DFT results

We ran PW91 on Mn2CoNiSb2 (#160) and found that its net moment is 1.17 μB/atom. We ran r2SCAN+SOC on ThPt3 (#221) and found that its density of states within about 0.2 eV of the Fermi level is 0.606 states/eV per atom and its mean Fermi velocity is 1.727 10⁵ m/s. When InAlN2 (I41/amd) (at 9 GPa) is calculated with PET-OMat-S (machine-learned potential), the volume is 10.4 Å³/atom. We ran DFT-r2SCAN on Ag (R-3m) (+1.5% uniaxial strain along [1-100]) and found that its volume is 17.4 Å³/atom. When unstrained Ag (Fm-3m) is measured, the volume is 16.87 Å³/atom (diffraction). When VNbCSi (#160) (-1% biaxial strain in the (0001) plane) is calculated with DFT-PBE, the strain normal to the (0001) plane is 1.026 %. When ordered Mg0.25Zn0.75O (#115) (+1.5% uniaxial strain along [110]) is calculated with MACE-MPA-0 (machine-learned potential), the energy relative to the unstrained cell is 0.574 meV/atom and the uniaxial stress, positive in tension is 1.009 GPa. We ran DFT-r2SCAN on rhombohedral graphite (C) (started as R-3m (form 2)) (remark: doubtful: it includes the strain energy of another functional's geometry) and found that its energy relative to the R-3m (form 1) structure is -2.29 meV/atom. We ran PBE+D3(BJ) on AlB3N4 (#44) (at 2 GPa) and found that its volume is 9.7 Å³/atom. We ran DFT-r2SCAN on Zr3Ga2 (#127) and found that its density of states within about 0.2 eV of the Fermi level is 1.013 states/eV per atom. We ran DFT-r2SCAN on NaLaTi2O6 (#25) (at 10 GPa) (remark: doubtful) and found that its hole mass (harmonic mean over directions) is 1.172 m_e. We ran DFT (LDA) on AlBN2 (#189) and found that its energy of formation is -1.21 eV/atom. We ran PBE+U on Cr2CoV6O18 (P-1) and found that its net moment is 0.33 μB/atom. We ran DFT-PBEsol on monoclinic LiVO3 (#15) (+3% uniaxial strain along [001]) and found that its energy relative to the unstrained cell is 2.583 meV/atom and its uniaxial stress, positive in tension is 2.568 GPa. We ran r2SCAN+rVV10 on Na3PaF8 (#139) (+1.2% uniaxial strain along [001]) and found that its volume is 13.1 Å³/atom. Experiment gives unstrained Na3PaF8 (I4/mmm) a volume of 13.79 Å³/atom (diffraction). When Pt2Ni2SiGe3 (Pm) (+3.6% uniaxial strain along [010]) is calculated with rSCAN, the density of states within about 0.2 eV of the Fermi level is 0.313 states/eV per atom. When TiMoRe2 (#225) (on the lattice of TiMoMn2) is calculated with DFT-PBE (remark: without LO-TO splitting), the top optical phonon is 342 cm-1. We ran DFT-PBE on YLiSi (#189) (remark: doubtful) and found that its density of states within about 0.2 eV of the Fermi level is 0.101 states/eV per atom. When Na2HgSiO4 (#20) is calculated with MACE-MPA-0 (machine-learned potential), the bulk modulus is 63 GPa. We ran DFT (LDA) on ordered Ta0.6Nb0.4C (#12) and found that its density of states within about 0.2 eV of the Fermi level is 0.324 states/eV per atom. We ran MACE-MPA-0 (machine-learned potential) on HfVNb2N4 (#25) and found that its energy of formation is -1.17 eV/atom. We ran vdW-DF2 on ScGe2SbTe5 (#156) (remark: doubtful: it includes the strain energy of another functional's geometry) and found that its energy of formation is -0.32 eV/atom. We ran SCAN on V3PdCu3In (#99) and found that its calculated band gap is 0.00 eV. We ran DFT-PBE on MnFe2 (P-3m1) and found that its energy of formation is 0.07 eV/atom. We ran PET-OMat-S (machine-learned potential) on Rb5Cd2As3 (I4/mmm) and found that its elastic constant C44 is 11.87 GPa, its Poisson's ratio (Hill average) is 0.262, its longitudinal speed of sound in a polycrystal is 2.775 km/s, its transverse speed of sound in a polycrystal is 1.575 km/s and its elastic Debye temperature is 159.7 K.